Within r²SCAN, tungsten monophosphide [No. 187] is found to have a room-temperature resistivity of 10.3 μΩ cm. When WP (orthorhombic MnP-type (B31), Pnma) is measured, the resistivity is 40 μΩ cm (single crystal, 295 K, four-probe resistivity).

Within HSE, Au2CdSiSeS2Te [Cm] is found to have a largest normal-mode wavenumber at the simulation cell's Brillouin-zone center of 477.6 1/cm and an alloy formation enthalpy from the Cm parent compounds Au₂CdSiS₃Te and Au₂CdSiSe₃Te of 5.062 meV per atom.

Within PET-OMat-S (machine-learned potential), Ni2CuIn [I4/mmm] is found to have a Voigt–Reuss–Hill shear modulus of 56.42 GPa, a VRH-averaged elastic modulus E of 149.6 GPa, an elastic stiffness c11 of 205.4 GPa, an elastic stiffness c12 of 99.66 GPa, an elastic stiffness c13 of 124.3 GPa and an elastic stiffness c33 of 181.6 GPa.

Ba₂OsH₆ [No. 225] was studied in GGA-PBEsol, where its average ε_∞ equals 4.628, its mean long-wavelength refractive index equals 2.151 and its birefringence n_∥ − n_⊥ relative to the optic axis equals 0.000.

Within r²SCAN+rVV10, Sc₄HfCu [No. 123] is found to have a formation enthalpy of -0.05 eV atom⁻¹.

Zr3AlC2 MAX phase [P63/mmc] was studied in HSE, where its electronic density of states near the Fermi level (within about 0.4 eV) equals 0.218 states/eV per atom.

Within LDA, Y₄AsBi₂Sb [No. 65] is found to have an atomic volume of 27.3 A^3/atom.

Mg₄NbO₅ [No. 87] was studied in PET-OMat-S (machine-learned potential) (remark: without LO-TO splitting), where its highest optical phonon frequency at Γ equals 549 1/cm.

Within r²SCAN+SOC, Sn₂Mg₂S₃Se [No. 25] is found to have an atomic volume of 28.8 A^3/atom.

Within vdW-DF, Sr₃Ca₃GeO₈ [No. 12] is found to have a calculated E_gap of 2.17 eV.

Sc₂GaN₃ [No. 71] (+2.4% biaxial strain in the (001) plane) was studied in B3LYP, where its calculated E_gap equals 2.38 eV.

Within HSE, MgCd₂SeSTe [No. 8] is found to have a d_min(Mg–first shell) of 2.447 angstrom and a maximum first-shell bond length around magnesium of 2.766 angstrom.

Within vdW-DF3-opt2, HfZrZn₂ [No. 99] is found to have an electronic density of states near the Fermi level (within about 0.2 eV) of 0.714 states/eV per atom and an average v_F of 3.516 10⁵ m/s.

YCuMnGe₂ [No. 119] (-0.75% uniaxial strain along [110]) was studied in HSE (remark: without LO-TO splitting), where its highest optical phonon frequency at Γ equals 259 1/cm.

Within HSE, Mg₂Pd₃Ga [No. 164] (on the lattice of Mg2Pd3Sn) is found to have a calculated E_gap of 0.00 eV.

RhCd2 [P4/mmm] was studied in HSE03, where its compression modulus equals 93 GPa.

Cu2GeTe3 [Imm2] (+1% biaxial strain in the (010) plane) was studied in r²SCAN+SOC, where its electronic density of states near the Fermi level (within about 0.2 eV) equals 0.157 states/eV per atom, its total energy per atom referenced to zero strain equals 1.752 meV per atom and its average in-plane stress (tensile positive) equals 1.026 GPa.

TaTiGe₂Si₂ [No. 12] was studied in r²SCAN, where its formation enthalpy equals -0.25 eV atom⁻¹.

Within TM, LaPdSn₂Si [No. 107] is found to have a calculated E_gap of 0.00 eV.

Within LDA, H3OCl [R3m] (remark: doubtful: it relaxed to a cell whose proportions differ from the given one's by over 8%) is found to have an atomic volume of 9.9 A^3/atom.

Within LDA, RbMgTlF₄ [No. 107] (-2.4% biaxial strain in the (001) plane) is found to have a calculated E_gap of 3.76 eV.

delafossite PdCoO₂ was studied in GGA-PBEsol, where its electronic density of states near the Fermi level (within about 0.2 eV) equals 0.172 states/eV per atom.

Within GGA-PBEsol, Pd₂AgZn [No. 123] (on the lattice of Au2AgZn) is found to have a room-temperature resistivity of 3.8 μΩ cm.

Within GGA-PBEsol, MgHg₂Se₃ [No. 36] (remark: doubtful: the gap is so narrow that the bands may be inverted) is found to have an electron effective mass m* of 0.03 mₑ.